Calculated properties

La4Ti3O12 (space group R-3)
functional: PBE
lattice constant a: 5.599 Å
cell parameter along the c axis: 26.36 Å
calculated density: 6.204 g/cm^3
nearest-neighbor distance averaged over all atoms: 2.031 Å
lab value: a = 5.561, c = 26.24 Å (diffraction)

CuZr (space group Pm-3m), -1% biaxial strain in the (111) plane
functional: PBEsol
lattice constant a: 3.217 Å
calculated density: 7.723 g/cm^3
nearest-neighbor distance averaged over all atoms: 2.773 Å
shortest Cu nearest-neighbour distance: 2.773 Å
longest Cu–neighbour distance in the first coordination sphere: 2.824 Å
strain component in the direction normal to (111): 1.061 %
lab value: unstrained CuZr (amorphous): density 7.404 g/cm³; unstrained CuZr (Pm-3m): a = 3.256 Å (reference value quoted for comparison with XRD)

NbSiO4 (space group Cmmm), at 6 GPa
functional: PBE
lattice constant a: 6.532 Å
lattice parameter b: 6.417 Å
cell parameter along the c axis: 2.766 Å
calculated density: 5.300 g/cm^3
nearest-neighbor distance averaged over all atoms: 1.824 Å
mean distance between the niobium site and the 6 closest atoms: 2.039 Å

Cs6OCl4 (space group R-3c), -1% biaxial strain in the (0001) plane
functional: PBE
lattice constant a: 13.44 Å
cell parameter along the c axis: 17.05 Å
calculated density: 3.568 g/cm^3
nearest-neighbor distance averaged over all atoms: 3.123 Å
shortest Cl nearest-neighbour distance: 3.478 Å
longest Cl–neighbour distance in the first coordination sphere: 3.878 Å
lab value: unstrained Cs6OCl4 (R-3c): a = 13.247, c = 16.58 Å (diffraction)

KSn2Cl5 (space group I4/mcm), under an applied pressure of 2 GPa
functional: PBE
lattice constant a: 7.867 Å
cell parameter along the c axis: 13.55 Å
calculated density: 3.594 g/cm^3
nearest-neighbor distance averaged over all atoms: 2.771 Å
shortest K nearest-neighbour distance: 3.311 Å
longest K–neighbour distance in the first coordination sphere: 3.387 Å

Sb2SSeI2 (space group Pmn2_1), -1.2% [010] uniaxial strain
functional: PBE+D3(BJ)
lattice constant a: 4.086 Å
lattice parameter b: 8.448 Å
cell parameter along the c axis: 10.29 Å
calculated density: 5.686 g/cm^3
nearest-neighbor distance averaged over all atoms: 2.766 Å
shortest S nearest-neighbour distance: 2.509 Å

Rb2NaAgTi2O6 (space group C2)
functional: r²SCAN
lattice constant a: 5.932 Å
lattice parameter b: 11.12 Å
cell parameter along the c axis: 5.562 Å
calculated density: 4.482 g/cm^3
nearest-neighbor distance averaged over all atoms: 2.090 Å
β (conventional cell): 94.75 degrees

CuMn3O2F6 (space group P2_1/c)
functional: PBE+U
lattice constant a: 5.578 Å
lattice parameter b: 4.727 Å
cell parameter along the c axis: 11.11 Å
β (conventional cell): 96.90 degrees

MnCu7Sb4 (space group Amm2), +2% uniaxial strain along [001]
functional: PBE
lattice constant a: 4.006 Å
lattice parameter b: 7.984 Å
cell parameter along the c axis: 12.67 Å
calculated density: 8.087 g/cm^3
nearest-neighbor distance averaged over all atoms: 2.649 Å
shortest Mn nearest-neighbour distance: 2.609 Å

Eu2Zn5Sb (space group Cmcm)
functional: PBE+U
lattice constant a: 4.595 Å
lattice parameter b: 16.87 Å
cell parameter along the c axis: 9.259 Å

double perovskite Ba2ScNbO6 (space group Fm-3m)
functional: PBEsol
lattice constant a: 8.191 Å
calculated density: 6.146 g/cm^3
nearest-neighbor distance averaged over all atoms: 2.184 Å
shortest Sc nearest-neighbour distance: 2.104 Å
longest Sc–neighbour distance in the first coordination sphere: 2.104 Å
lab value: a = 8.234 Å (X-ray powder diffraction)

Sn3Si7 (space group R3m), -0.75% biaxial strain in the (0001) plane
functional: PBEsol
lattice constant a: 4.046 Å
cell parameter along the c axis: 50.30 Å
calculated density: 3.861 g/cm^3
nearest-neighbor distance averaged over all atoms: 2.449 Å
shortest Sn nearest-neighbour distance: 2.530 Å
longest Sn–neighbour distance in the first coordination sphere: 2.597 Å

LaLuAl2O6 (space group I-42m), (001) biaxial strain, ε = +2%
functional: PBEsol
lattice constant a: 5.335 Å
cell parameter along the c axis: 7.402 Å
calculated density: 7.313 g/cm^3
nearest-neighbor distance averaged over all atoms: 1.987 Å
shortest Lu nearest-neighbour distance: 2.257 Å
longest Lu–neighbour distance in the first coordination sphere: 2.257 Å

MoReS4, 2D form
functional: PBEsol
lattice constant a: 3.082 Å
lattice parameter b: 5.454 Å
nearest-neighbor distance averaged over all atoms: 2.377 Å
thickness d from the bottommost to the topmost atom: 3.293 Å

SnMgTe2 (space group P-6m2), under an applied pressure of 4 GPa
functional: rev-vdW-DF2
lattice constant a: 4.277 Å
cell parameter along the c axis: 17.19 Å
calculated density: 4.857 g/cm^3
nearest-neighbor distance averaged over all atoms: 2.753 Å
shortest Mg nearest-neighbour distance: 2.640 Å
longest Mg–neighbour distance in the first coordination sphere: 2.786 Å

InAlPAs (space group Pmm2), +2% [100] uniaxial strain
functional: PBEsol
lattice constant a: 4.148 Å
lattice parameter b: 4.092 Å
cell parameter along the c axis: 5.709 Å
calculated density: 4.244 g/cm^3
nearest-neighbor distance averaged over all atoms: 2.460 Å
shortest As nearest-neighbour distance: 2.461 Å

3R-tungsten disulphide
functional: PBE+D3(BJ)
lattice constant a: 3.156 Å
cell parameter along the c axis: 18.10 Å
calculated density: 7.910 g/cm^3
nearest-neighbor distance averaged over all atoms: 2.408 Å
lab value: a = 3.158, c = 18.49 Å (diffraction), density 7.73 g/cm³ (3R)

BaPb (space group Cmcm), (001) biaxial strain, ε = +0.8%
functional: PBEsol
lattice constant a: 5.350 Å
lattice parameter b: 12.77 Å
cell parameter along the c axis: 4.769 Å
calculated density: 7.022 g/cm^3
nearest-neighbor distance averaged over all atoms: 3.379 Å
shortest Pb nearest-neighbour distance: 3.104 Å
lab value: BaPb (Cmcm): a = 5.29, b = 12.6, c = 4.78 Å (on the paper's own axes)

SnGeHf2O8 (space group Cmm2), under an applied pressure of 4 GPa
functional: PBE
lattice constant a: 6.682 Å
lattice parameter b: 6.694 Å
cell parameter along the c axis: 6.316 Å
calculated density: 7.950 g/cm^3
nearest-neighbor distance averaged over all atoms: 1.990 Å
shortest Ge nearest-neighbour distance: 1.933 Å

Pb2SnSe3 (space group Pmmm), at 4.5 GPa
functional: PBEsol
lattice constant a: 3.589 Å
lattice parameter b: 7.190 Å
cell parameter along the c axis: 10.79 Å
calculated density: 9.182 g/cm^3
nearest-neighbor distance averaged over all atoms: 3.090 Å
shortest Pb nearest-neighbour distance: 3.106 Å

ordered W0.75Mo0.25S2 (space group Imm2), -1.5% [100] uniaxial strain
functional: PBE+D3(BJ)
lattice constant a: 3.105 Å
lattice parameter b: 24.27 Å
cell parameter along the c axis: 5.478 Å
calculated density: 7.271 g/cm^3
nearest-neighbor distance averaged over all atoms: 2.398 Å
shortest W nearest-neighbour distance: 2.398 Å

Zr4TaNbMo2N8 (space group Fmm2)
functional: PBEsol
lattice constant a: 6.045 Å
lattice parameter b: 10.99 Å
cell parameter along the c axis: 10.47 Å
calculated density: 9.003 g/cm^3
nearest-neighbor distance averaged over all atoms: 2.194 Å
shortest Nb nearest-neighbour distance: 2.191 Å

aluminium chloride (AlCl3), 2D form
functional: r²SCAN
lattice constant a: 5.945 Å
nearest-neighbor distance averaged over all atoms: 2.323 Å
thickness d from the bottommost to the topmost atom: 2.651 Å
shortest Cl nearest-neighbour distance: 2.323 Å
longest Cl–neighbour distance in the first coordination sphere: 2.323 Å

Hf3Nb3CrN7 (space group Cm), -0.75% biaxial strain in the (010) plane
functional: LDA
lattice constant a: 10.16 Å
lattice parameter b: 3.133 Å
cell parameter along the c axis: 9.187 Å
calculated density: 10.99 g/cm^3
nearest-neighbor distance averaged over all atoms: 2.104 Å
shortest Cr nearest-neighbour distance: 1.973 Å